DFT results

Crystal; Space group; System; Functional; Remark; Result; measured
monoclinic AgAlSSe(010); Cc, #9; film 8.2 angstroms in thickness; DFT (PBEsol); -; "average nearest-neighbour interatomic distance 2.348 Å; film thickness measured between the outermost atomic centers 7.263 Å; closest atom–atom distance 2.250 Å"; -
rhombohedral NaYO2; R-3m, #166; -; MACE-MPA-0 (machine-learned potential); -; average volume per atom 14.3 Å^3/atom; NaYO2 (C2/c): volume = 13.62 Å³/atom (diffraction)
In4AlP4As; Cm; neutral As interstitial, 30-atom cell, from the pure elements; LAK; doubtful: it includes the strain energy of another functional's geometry; formation energy E_f 3.05 eV; -
trigonal SnSi3C4; P3m1, #156; neutral V_Sn, 32-atom simulation cell, with respect to the elemental phases; SevenNet-l3i5+D3(BJ) (machine-learned potential); -; formation energy E_f 3.81 eV; -
orthorhombic CoNiSi2(010); Pmn21, #31; film 15.6 angstroms in thickness; DFT (PBE); -; "average nearest-neighbour interatomic distance 2.275 Å; film thickness measured between the outermost atomic centers 14.71 Å; closest atom–atom distance 2.265 Å"; -
orthorhombic WMoSe2Te2; Pmn21, #31; sheet, 1 ML; DFT (PBEsol); doubtful; E_vac − E_VBM 4.60 eV; -
monoclinic Hf2CoPt3Si4; Cm, #8; -; PET-OMat-S (machine-learned potential); -; heat of formation -0.76 eV per atom; -
orthorhombic Tl2ClI; Amm2, #38; sheet, 1 ML; rev-vdW-DF2; -; computed energy gap 2.14 eV; -
cubic ThB6; Pm-3m, #221; neutral H_i, B-rich case, periodic cell with 28 atoms; AM05; doubtful: it includes the strain energy of another functional's geometry; formation energy E_f 1.09 eV; -
hexagonal PaPt3(0001); P63/mmc, #194; film 7.5 angstroms in thickness; DFT-LDA; doubtful: it includes the strain energy of another functional's geometry; surface energy per unit area 1.66 J/m2; -
Mg3GaAlO6; R3m; F substituting for O (site 4 of 6), 1 in 24; DFT (PBE); -; "unit-cell parameter a 3.241 Å; c 41.19 Å; average distance from the dopant site to its 3 nearest neighbors 1.954 Å; relative change in volume per atom 1.674 %"; -
monoclinic Zr2NbMoC4(010); C2/m, #12; film 6.4 angstroms in thickness; r2SCAN meta-GGA; -; WF 3.50 eV; -
SnSi11; Cm; neutral Si vacancy (site 9 of 11), 36-atom cell, Si-rich; DFT (PBE); -; formation energy E_f 3.38 eV; -
triclinic AlGa5As4Sb2; P1, #1; -; WC; doubtful: it includes the strain energy of another functional's geometry; heat of formation -0.25 eV per atom; -
GaBPAs; P3m1; neutral As-on-B antisite, 36-atom cell; r2SCAN meta-GGA; -; "mean outward displacement of first-shell atoms from the defect site 0.351 Å; displacement d_max of the most displaced host atom 0.426 Å"; -
tetragonal Zr2As3Se; P4mm, #99; Cl_Se, 1-in-4 replacement; DFT (PBEsol); -; ΔE_sub 0.51 eV; -
R8 Si; R-3; (10-11) surface, 15.0 Å film, hydrogen-capped; WC; -; E_vac − E_VBM 4.15 eV; -
LiCrSSe; R3m; -; DFT (PBE); -; "unit-cell parameter a 3.609 Å; c 18.39 Å"; -
monoclinic Ga2PSb; Pm, #6; -; MACE-MPA-0 (machine-learned potential); -; average volume per atom 25.0 Å^3/atom; -
ZrS2; P21/c; (001) surface, 15.6 Å film; HSE06@PBE; -; E_vac − E_VBM 5.92 eV; ZrS2 (P-3m1): ionisation energy = 6.9 eV (single crystal, (001) face, photoemission threshold)
rutile TiO2; P42/mnm, #136; Cl_O, 1-in-16 replacement; DFT (PBEsol); -; "unit-cell parameter a 4.675 Å; c 2.977 Å; average distance from the dopant site to its 3 nearest neighbors 2.370 Å; relative change in volume per atom 4.708 %"; -
Ge; I4/mmm; -; DFT-LDA; -; average volume per atom 23.6 Å^3/atom; Ge (Fd-3m): volume = 22.63 Å³/atom (diffraction)
Ni2AsBi; P-6m2; (11-20) surface, 7.6 Å film; DFT (PBE); -; WF 4.54 eV; -
orthorhombic K4Ag2SbAs; Amm2, #38; -; r2SCAN meta-GGA; doubtful: it includes the strain energy of another functional's geometry; heat of formation -0.50 eV per atom; -